First-principles data

LaB6 (Pm-3m), +3% biaxial strain in the (001) plane; GGA-PBEsol; calculated E_g: 0.00 eV
InCuC2O6 (R-3, no. 148), +2.25% biaxial strain parallel to (0001); r2SCAN+rVV10; calculated E_g: 0.39 eV
Ba2H3NO6 (P-62m, no. 189), biaxially strained by +3.6% in the (0001) plane, cell otherwise fixed; HSE06@PBE; calculated E_g: 4.87 eV
ordered InTe0.5S0.5 (R-3m, no. 166); rSCAN; calculated E_g: 0.00 eV
niobium(V) oxide (Nb2O5) (P2/m, no. 10); HSE06@PBE; calculated E_g: 3.56 eV; vs measured: band gap = 3.1 eV (monoclinic, powder, diffuse reflectance spectroscopy)
SnHfSi2O8 (Immm, no. 71); PBE0@PBE; calculated E_g: 5.19 eV
ordered Sn0.25Ge0.75Te (Cm, no. 8); GGA-PBEsol; calculated E_g: 0.27 eV
bismuth(III) sulfide (Bi2S3), two-dimensional crystal; LDA (VWN); calculated E_g: 0.96 eV
Ag2MgSiSe4 (I-4, no. 82); MS2; calculated E_g: 1.52 eV
PbSi4C5 (R3m); mBJ; calculated E_g: 0.61 eV
ZnPdMn2 (P4/mmm, no. 123), +1.2% biaxial strain parallel to (001); AM05 (remark: not the ground state); calculated E_g: 0.00 eV
ordered Ge0.75Si0.25 (P3m1, no. 156), [0001]–[11-20] shear strain: +6.75%; GGA-PBEsol; calculated E_g: 0.00 eV